Computed values

- trigonal Cu3PdHg2 (P-3m1): HSEsol+SOC density of states within about 0.2 eV of the Fermi level 0.237 states/eV per atom
- tetragonal Mn6V4TiHf (I4/mmm): r2SCAN (remark: doubtful) density 7.215 g/cm³, mean distance to the nearest neighbour 2.611 Å, lattice constant a 4.264 Å, lattice constant c 19.23 Å, mean distance from Ti to its 14 nearest neighbours 2.956 Å, mean distance from Hf to its 14 nearest neighbours 2.954 Å
- orthorhombic Al3CuRh2 (Cmmm): HISS density of states within about 0.2 eV of the Fermi level 0.309 states/eV per atom
- orthorhombic ordered Cs0.75Rb0.25Br (Cmmm), [001] axis strained uniaxially by +1%: r2SCAN volume 47.2 Å³/atom
- monoclinic HgCu2Cl2Br2 (C2): HSE06 (remark: without LO-TO splitting) highest zone-center phonon frequency 221 cm-1
- NbAu5 (Cmmm), -1.6% uniaxial strain along [001]: PBEsol lowest optical phonon at the zone centre (negative if imaginary) 57.16 cm⁻¹
- monoclinic ordered HfS1.5Te0.5 (Pm): optB88-vdW volume 25.0 Å³/atom
- tetragonal AlGaAg2S4 (I-4): r2SCAN (remark: doubtful) mean lattice thermal conductivity at 300 K 1.177 W/(m K), lattice thermal conductivity across the c axis at 300 K 1.289 W/(m K), mean lattice thermal conductivity at 300 K with a single isotope of each element 1.180 W/(m K)
- rhombohedral Al5In2P3As4 (R3m): PBEsol hole mass (harmonic mean over directions) 0.286 m_e
- tetragonal Zr2Si2TeSe (P4mm), (110)-plane biaxial strain: +2%: WC density of states within about 0.2 eV of the Fermi level 0.187 states/eV per atom
- tetragonal AlCuPt2 (P4/mmm): PBEsol phonon-limited resistivity at 300 K 11.5 μΩ cm
- rhombohedral NiScF6 (R-3), P = 3 GPa: r²SCAN+rVV10 largest spin moment on one atom 2.249 μB
- trigonal Ga2Au2ScBa (P-3m1): HSE06 (remark: without LO-TO splitting) highest zone-center phonon frequency 215 cm-1
- CsAgBr2 (R-3m): PET-OMAD-S (machine-learned potential) volume 31.8 Å³/atom; vs observed: CsAgBr2 (Cmcm): volume = 33.86 Å³/atom (diffraction)
- tetragonal ordered K0.5Rb0.5Au (P4/mmm): LDA volume 28.2 Å³/atom
- tetragonal SnCaS2 (P4/mmm): optB88-vdW volume 24.1 Å³/atom
- monoclinic Ga3GdO6 (C2/m): HSE06 mean electron effective mass 0.33 m_e
- tetragonal AgIrTi4 (P4/mmm): r2SCAN volume 16.3 Å³/atom
- orthorhombic Pd4Sr4Sb3As (Imm2): r2SCAN highest zone-centre vibration of the computed cell 213.8 cm⁻¹, energy of mixing from SrPdSb and SrPdAs in the P63/mmc structure 8.488 meV/atom
- orthorhombic Zn2Mg2STe3 (Pmm2): MACE-MPA-0 (machine-learned potential) (remark: without LO-TO splitting) highest zone-center phonon frequency 309 cm-1
- Zr6PtSb2 (P-62m), +3.6% biaxial strain in the (11-20) plane: HSE06 calculated band gap 0.00 eV
- tetragonal Ti2N2O (I4/mmm): PET-MAD-S 1.6 (machine-learned potential) lowest optical phonon at the zone centre (negative if imaginary) 197.7 cm⁻¹, mean lattice thermal conductivity at 300 K 24.33 W/(m K), lattice thermal conductivity across the c axis at 300 K 24.69 W/(m K), lattice thermal conductivity along the c axis at 300 K 23.61 W/(m K), mean lattice thermal conductivity at 300 K with a single isotope of each element 24.52 W/(m K)
- orthorhombic Al3BP3As (Pmm2), +1% (001) biaxial strain, out-of-plane dimension fixed: HSE06 calculated smallest direct gap 1.532 eV
- monoclinic TiSi3C4 (Cm): HSE06 formation energy -0.20 eV/atom